Simulation summary

DFT-LDA run on Sn3Pb3C4Ge2 in Cm finished: density of states within about 0.4 eV of the Fermi level = 0.099 states/eV per atom, energy of mixing from Pb3C2Ge and Sn3C2Ge in the Imm2 structure = 1.905 meV/atom
BEEF-vdW run on NiCu4 in I4/m finished: density of states within about 0.4 eV of the Fermi level = 0.557 states/eV per atom
DFT-LDA run on ZrTi7C2N2 in Imm2 finished: density of states within about 0.4 eV of the Fermi level = 0.640 states/eV per atom
GGA-PBEsol run on MnTiNbAu in Cmm2 finished: density of states within about 0.4 eV of the Fermi level = 0.848 states/eV per atom, spin polarisation near the Fermi level = -23.17 %, largest spin moment on one atom = 2.624 μB
GGA-PBEsol run on Zr4PtAg in P4/mmm finished: density of states within about 0.4 eV of the Fermi level = 0.645 states/eV per atom
rMS-RPBEl run on Ta2ZrCN2 in Pm finished: density of states within about 0.4 eV of the Fermi level = 0.437 states/eV per atom
DFT-LDA run on CrAu4 in C2/m, under biaxial strain of +3% in the (001) plane finished: density of states within about 0.4 eV of the Fermi level = 0.536 states/eV per atom, largest spin moment on one atom = 3.407 μB [measured: unstrained CrAu4 (Au4X structure, I4/m): ordered moment = 3.2 μB (for Cr, literature magnetic measurement)]
HSE run on SrZn2Si2N in Fmmm finished: density of states within about 0.4 eV of the Fermi level = 0.172 states/eV per atom, highest zone-centre vibration of the computed cell = 1050 cm⁻¹
HSE run on YLu3Zr2P6 in Amm2, under biaxial strain of +1.5% in the (010) plane finished: density of states within about 0.4 eV of the Fermi level = 0.223 states/eV per atom, energy relative to the unstrained cell = 7.816 meV/atom, mean in-plane stress, positive in tension = 3.980 GPa
r²SCAN run on La3EuPo4 in Pm-3m finished: density of states within about 0.4 eV of the Fermi level = 0.671 states/eV per atom, spin polarisation near the Fermi level = 10.47 %, shear modulus (Hill average) = 22.10 GPa, Young's modulus (Hill average) = 57.26 GPa, highest zone-centre vibration of the computed cell = 125.2 cm⁻¹, largest spin moment on one atom = 6.979 μB
r2SCAN+D3(BJ) run on Mg2Nb2IBr7 in Cm finished: density of states within about 0.4 eV of the Fermi level = 0.425 states/eV per atom
r²SCAN run on La8Se3O in Cm finished: density of states within about 0.4 eV of the Fermi level = 1.170 states/eV per atom, energy of mixing from La2O and La2Se in the P63mc structure = 33.97 meV/atom
r2SCAN+rVV10 run on Sc3HfZr2Ni6 in C2/m, under biaxial strain of +2% in the (001) plane finished: density of states within about 0.4 eV of the Fermi level = 0.780 states/eV per atom, energy relative to the unstrained cell = 6.302 meV/atom, mean in-plane stress, positive in tension = 3.040 GPa
r²SCAN run on CrRh in P4/mmm finished: density of states within about 0.4 eV of the Fermi level = 0.966 states/eV per atom
r2SCAN+rVV10 run on MnPdNi2 in C2/m finished: density of states within about 0.4 eV of the Fermi level = 0.626 states/eV per atom, spin polarisation near the Fermi level = -41.68 %, largest spin moment on one atom = 3.840 μB
SCAN run on Ni3PdTl8 in Pm-3m (remark: doubtful) finished: density of states within about 0.4 eV of the Fermi level = 0.517 states/eV per atom